- monoclinic AgPb2InS4 (space group C2/m, monoclinic): r²SCAN ΔHf -0.57 eV atom⁻¹
- cubic Na2PtIn (space group F-43m, cubic), wavelength: 633, thickness: 10: GGA-PBE smallest eigenvalue of the plasma frequency tensor 5.59 eV, reflectance (633 nm) 72 %, −Re(ε)/Im(ε) at a wavelength of 633 nm 1.43, color coordinate L* 79, a* 7, b* value 14
- Cs2BaO2 (space group P-3m1): r2SCAN+rVV10 magnetic moment 0.00 Bohr magnetons per atom
- orthorhombic YZn2 (space group Imma, orthorhombic): GGA-PBEsol ΔHf -0.42 eV atom⁻¹ [experiment: formation enthalpy -143.8 kJ/mol (powder, 298 K, zinc vapour pressure by dew point)]
- hexagonal CsLuS2 (space group P63/mmc, hexagonal): r2SCAN+rVV10 magnetic moment 0.00 Bohr magnetons per atom
- KFeS2 (space group C2/c): r²SCAN average electron effective mass 5.11 m_0
- iodide sodalite (Na4Al3Si3O12I): r²SCAN high-frequency dielectric constant ε∞ 2.35, frequency of the softest optical mode at the Brillouin-zone center 39 1/cm, highest optical phonon frequency for q → 0 including the nonanalytic term 1095 1/cm, average frequency ω_avg of the polar lattice vibrations 116 1/cm
- rhombohedral B3PS2 (space group R3m, rhombohedral): HSE ΔHf -0.43 eV atom⁻¹
- orthorhombic Y3GaS6 (space group Cmc21, orthorhombic): r²SCAN maximum thickness-mode coupling k_t² for longitudinal bulk acoustic waves 0.1 %, maximum longitudinal piezoelectric strain coefficient 1.4 pC/N, maximum longitudinal piezoelectric stress coefficient 0.10 C/m², maximum effective transverse piezoelectric coefficient e31,f 0.23 C/m², highest longitudinal piezoelectric g constant 12.6 mV m/N, maximum piezoelectric energy-harvesting FOM (e31,f)²/(ε_0ε_r) 0.5 GPa
- Li4RuRhSi3 (space group Imm2): r²SCAN cell volume per atom 15.8 Å3/atom
- trigonal K3Lu(PO4)2 (space group P-3m1, trigonal): r²SCAN static dielectric constant κ 15.1
- SrOs2P2 (space group I4/mmm): r²SCAN mass density 9.41 g cm⁻³, formation energy with respect to competing phases -73 meV atom⁻¹, E_coh 5.72 eV atom⁻¹, Fermi-level density of states 0.35 per eV per atom
- orthorhombic RbMoAsO6 (space group Ima2, orthorhombic): HSE calculated bandgap 3.55 eV
- CdI2-type SiS2: HSE calculated smallest direct gap 2.85 eV
- B4 MgS: LDA TDDFT absorption depth at 30.4 nm 540.2 nm, TDDFT absorption depth at 58.4 nm 30.9 nm, R(30.4 nm) from TDDFT 0.07 %, R(58.4 nm) from TDDFT 3.1 %, ratio of the absorption depth at 30.4 nm to that at 58.4 nm 17.5
- monoclinic Sr2Au3Hg (space group Cm, monoclinic): r²SCAN magnetic moment 0.00 Bohr magnetons per atom
- monoclinic Si2O3F2 (space group Cc, monoclinic): r2SCAN+rVV10 cell volume per atom 13.6 Å3/atom
- orthorhombic Mg2In (space group Pnma, orthorhombic): GGA-PBEsol mass density 4.06 g cm⁻³, Fermi-level density of states 0.40 per eV per atom
- Lu3Ru3GeAs2 (space group P-62m): phonons alone in r2SCAN, at 300 K electron λ_mfp (300 K, r2SCAN) 13.7 nm
- tetragonal CaAg2Si2 (space group I4/mmm, tetragonal): r²SCAN phonon contribution to the resistivity at T = 300 K along the best-conducting axis 6.75 micro-ohm cm, electrical resistivity anisotropy ratio (max/min) 1.59, Ziman resistivity ρe-ph at T = 77 K (r²SCAN) 1.18 micro-ohm cm, temperature coefficient of the phonon-limited resistivity at 300 K in r2SCAN 0.38 % per K, r2SCAN Drude scattering time τ at 300 K 17.9 fs, r2SCAN plasma frequency 5.53 eV
- tetragonal YbRu2As2 (space group I4/mmm, tetragonal): GGA-PBEsol electron-phonon resistivity at 300 K 17.4 micro-ohm cm
- antifluorite Li2Se: r2SCAN+rVV10 mass density 2.91 g cm⁻³, formation energy with respect to competing phases -329 meV atom⁻¹, E_coh 3.40 eV atom⁻¹ [experiment: density 2.83 g/cm³ (fluorite, X-ray), cohesive energy 3.34 eV per atom (heats of formation)]
- orthorhombic RbKCoH5 (space group Imma, orthorhombic): r²SCAN ΔHf -0.19 eV atom⁻¹
- hexagonal NaBaAu4 (space group P6/mmm, hexagonal): linear response in PBEsol dimensionless e-ph coupling constant 0.27